First-principles data

Task: estimate the rev-vdW-DF2 result for an indium substitutional on germanium in orthorhombic germanium monosulfide (Pnma, #62) (25% In-doped) (remark: doubtful).
Answer: unit cell dimension b 3.746 Å, c lattice constant 4.132 Å and change in average atomic volume 0.963 %

Q: What does DFT (r2SCAN) give for LiHS (lithium hydrosulfide) (Pmc2$_{1}$, #26)?
A: The unit cell dimension b is 3.918 Å and the c lattice constant is 7.834 Å.
Experimentally, it has a = 6.149, b = 3.938, c = 7.834 Å (diffraction, on the paper's own axes).

Q: What does rev-vdW-DF2 give for an antimony substitutional on selenium (site 2 of 5) in Se$_{5}$S (P1, #1) (6.67% Sb-doped)?
A: The unit cell dimension b is 6.410 Å, the c lattice constant is 6.606 Å, the average bond length at the dopant site (2 nearest neighbors) is 2.688 Å and the change in average atomic volume is -0.273 %.

Q: What does DFT (PBEsol) give for FeTeO4F (C2/c) (remark: not the ground state; doubtful)?
A: The unit cell dimension b is 7.569 Å.

Q: What does DFT (r2SCAN) give for Tl$_{3}$AsSeS$_{2}$ (Cm, #8) (remark: doubtful)?
A: The unit cell dimension b is 10.27 Å.

Task: estimate the DFT (LDA) result for KNbO$_{3}$ (potassium niobate) (Pm, #6) (+2.25% biaxial strain in the (001) plane).
Answer: unit cell dimension b 4.036 Å and c lattice constant 4.036 Å
Measurements on KNbO3 (Pm) find b = 3.991 Å (nanostructure, 298 K, diffraction, on the paper's own axes).